Q: What does GLLB-SC give for Cs2NaYCl6 [Fm-3m]?
A: The conduction-band effective mass is 1.39 m_e.

Q: What does DFT-PBEsol give for epsilon-Cu3Sn [Pmmn]?
A: The unit-cell edge length a is 4.256 angstrom, the b lattice parameter is 5.437 angstrom, the cell parameter along the c axis is 4.780 angstrom, the density is 9.288 g/cc, the ⟨dNN⟩ is 2.595 angstrom and the shortest interatomic distance involving Sn is 2.693 angstrom.
Measurements on it find a = 4.32, b = 5.49, c = 4.74 Å (diffraction, on the paper's own axes) and a density of 8.9 g/cm³ (orthorhombic Cu3Ti type).

Task: estimate the GFN1-xTB (tight binding) result for SiGe [P63/mmc].
Answer: bulk elastic modulus 104 GPa

Task: estimate the DFT-PBEsol result for Ba2CaOsO6 [Fm-3m] (+0.75% biaxial strain in the (111) plane).
Answer: D(E) averaged from about 0.2 eV below to about 0.2 eV above EF 0.507 states/eV per atom, degree of spin polarisation around EF 66.29 %, maximum atom-resolved spin moment 1.118 μ_B, energy relative to the unstrained structure 0.858 meV/atom and average of the two in-plane principal stresses (tension taken as positive) 1.481 GPa

Task: estimate the DFT-PBE result for Hf2ZrTiO8 [P-42m].
Answer: formation energy from the elements -3.34 eV per atom

Task: estimate the DFT-PBE result for La7Co3 [P63mc].
Answer: density 6.903 g/cc, ⟨dNN⟩ 2.806 angstrom, unit-cell edge length a 9.871 angstrom, cell parameter along the c axis 6.552 angstrom and mean Co-site bond distance (CN = 6) 2.894 angstrom

Q: What does RPBE give for NiTi2 [Fm-3m]?
A: The theoretical bandgap energy is 0.00 eV.

Q: What does DFT-PBEsol give for M'-YTaO4 [P2/c] (+3% biaxial strain in the (100) plane)?
A: The theoretical bandgap energy is 3.98 eV.
In the lab, unstrained YTaO4 (P2/c) shows a band gap of 5.1 eV (powder, absorption edge and luminescence excitation).